First-principles data

When Cs3Sn3Bi (#173) is calculated with HSE06, the computed least direct gap is 1.49 eV.

We ran r2SCAN+U on trirutile nickel antimonate and found that its spin polarisation of a current along its best direction is 0.0 %, its largest altermagnetic splitting is 0.00 eV, its mean altermagnetic splitting is 0.000 eV and its lead of the best altermagnetic order over the best other is -6.9 meV per magnetic atom.

In experiments on BaZrS3 (Pnma), the band gap is 1.81 eV (distorted perovskite, ceramic, 300 K, photoluminescence). When perovskite barium zirconium sulfide (#62) is calculated with HSE06, the computed band gap is 1.8 eV.

We ran r²SCAN on LiNiO2 (lithium nickel oxide) (#141) and found that its volume is 8 Å³ per atom.

We ran PBEsol+DMFT at 600 K with a fixed double counting on YMnFe4S4 (#10) (double counting: fixed, kelvin: 600) and found that its magnetic ions' share of the states at the poorer edge of the gap by DMFT, taken as 0 if there is no gap or a wide band sets it is 0.0 %.

We ran r²SCAN on ZrGa (#141) and found that its computed band gap is 0.0 eV.

In experiments on KOs2O6 (Fd-3m), the volume is 14.25 Å³/atom (diffraction). When KOs2O6 (#225) is calculated with PBE, the volume is 13 Å³ per atom.

In experiments on InTe (tetragonal, I4/mcm), the density is 6.29 g/cm³. When InTe (indium monotelluride) (#225) is calculated with r²SCAN, the density is 6.66 g/cm³, the cohesive energy is 2.72 eV/atom and the states at Fermi level is 0.46 per eV per atom.

When Fe2Se3 (C2/m) is calculated with PBE, the density is 4.69 g/cm³, the energy above competing phases is 77 meV/atom, the cohesive energy is 3.80 eV/atom and the states at Fermi level is 0.30 per eV per atom.

We ran r²SCAN on CoNi2H2 (P-3m1) and found that its formation energy is 0.1 eV per atom.

We ran HSE06 on Na2PtO3 (C2/m) and found that its computed least direct gap is 3.44 eV.

We ran PBEsol on UNb2B4 (#71) and found that its formation energy is -0.6 eV per atom.